Calculated properties

t-BaSnF₄ was studied in HSE06 hybrid DFT, where its computed min. direct gap equals 4.589 eV.
Within GW (G0W0 from PBE), HgZnS₂ (P3m1) (+1.6% uniaxial strain along [0001]) is found to have a computed min. direct gap of 0.825 eV.
Within GW (G0W0 from PBE), double perovskite Cs₂NaInCl₆ is found to have a computed min. direct gap of 5.743 eV. When it is measured, the optical gap is 4.9 eV (powder, UV-vis absorption).
Within HSE06@PBE, Sr₃HfZr₂O₉ (P4/mmm) (+1% uniaxial strain along [001]) is found to have a computed min. direct gap of 5.612 eV.